First-principles data

[PBEsol] Be4ZrTi (Immm), +0.5% biaxial strain in the (001) plane (remark: without LO-TO splitting): maximum zone-center phonon frequency (no LO-TO splitting) = 637 cm-1
[r2SCAN] La2AlGe (Amm2) (remark: without LO-TO splitting): maximum zone-center phonon frequency (no LO-TO splitting) = 268 cm-1
[PBEsol] Mg2SiO4 (P-3m1), -1.2% uniaxial strain along [1-100] (remark: without LO-TO splitting): maximum zone-center phonon frequency (no LO-TO splitting) = 958 cm-1 [measured: unstrained Mg2SiO4 (spinel, Fd-3m): highest zone-centre phonon 837 cm⁻¹ (powder, micro-Raman)]
[EAM (force field)] Ta₅W (P3̄m1), P = 16 GPa (remark: without LO-TO splitting): maximum zone-center phonon frequency (no LO-TO splitting) = 183 cm-1